Simulation summary

Task: estimate the HSE06@PBE result for HgPNI2 (Amm2, orthorhombic) (pressure: 2 GPa).
Answer: theoretical band gap 1.6 eV

Task: estimate the GGA-PBEsol result for Cd3SeTe2 (Imm2, orthorhombic).
Answer: volume 32 Å³ per atom

Task: estimate the GGA-PBEsol result for TiVSi4 (Amm2, orthorhombic).
Answer: density of states within about 0.2 eV of the Fermi level 0.506 states/eV per atom

Task: estimate the PET-OMat-S (machine-learned potential) result for LaBi2FeO6 (R3, rhombohedral).
Answer: lowest optical phonon at the zone centre (negative if imaginary) 75.65 cm⁻¹

Q: What does LDA give for Cs2Se3 (Cmc21, orthorhombic) (keeping the Cs2Te3 lattice)?
A: The electron effective mass is 0.55 electron masses.

Task: estimate the r²SCAN result for GeC2O6 (C222, orthorhombic) (remark: doubtful).
Answer: hole mass (harmonic mean over directions) 2.252 m_e

Q: What does PBE+D3 give for InGaAl2P4 (R3m) (+0.75% biaxial strain in the (10-10) plane)?
A: The energy relative to the unstrained cell is 1.184 meV/atom and the mean in-plane stress, positive in tension is 1.126 GPa.

Experimentally, RbO3Cl (R3m) has a volume of 17.51 Å³/atom (diffraction).
Q: What does GGA-PBE give for RbO3Cl (R3m, rhombohedral)?
A: The volume is 20 Å³ per atom.

Q: What does SevenNet-0 (machine-learned potential) give for TiVCu3Cd3 (P4mm, tetragonal) (remark: doubtful: it relaxed to a cell whose proportions differ from the given one's by over 8%)?
A: The elastic constant C44 is 29.89 GPa, the Poisson's ratio (Hill average) is 0.368, the longitudinal speed of sound in a polycrystal is 3.978 km/s, the transverse speed of sound in a polycrystal is 1.819 km/s and the elastic Debye temperature is 241.4 K.

Task: estimate the GGA-PBEsol result for Sn3CGe2 (Cm).
Answer: density of states within about 0.4 eV of the Fermi level 0.166 states/eV per atom

Task: estimate the LDA result for InGaSb2 (P3m1, trigonal).
Answer: volume 31 Å³ per atom

Q: What does GGA-PBE give for antiperovskite Gd3AlC (+1% biaxial strain in (001), no Poisson relaxation) (remark: doubtful)?
A: The density of states within about 0.2 eV of the Fermi level is 0.468 states/eV per atom and the spin polarisation near the Fermi level is -17.13 %.

Q: What does LDA give for SnGeO4 (P-3m1, trigonal) (+1% biaxial strain parallel to (0001))?
A: The volume is 12 Å³ per atom.

In experiments on WSi2 (hexagonal, P6222), the band gap is 0.4 eV (film, from temperature dependence of resistivity, resistivity versus temperature).
Q: What does rSCAN give for tetragonal WSi2 (I4/mmm, tetragonal) (-1.5% strain applied along the [100] axis)?
A: The theoretical band gap is 0.0 eV.

Task: estimate the PET-OMat-S (machine-learned potential) result for TiTa2CN2 (P-6m2, hexagonal).
Answer: shear modulus (Hill average) 173.3 GPa, Young's modulus (Hill average) 431.9 GPa, elastic constant C11 518.3 GPa, elastic constant C12 144.2 GPa, elastic constant C13 136.7 GPa and elastic constant C33 698.4 GPa

Task: estimate the HSEsol result for CaPbTi2O6 (Pmm2, orthorhombic).
Answer: theoretical band gap 3.9 eV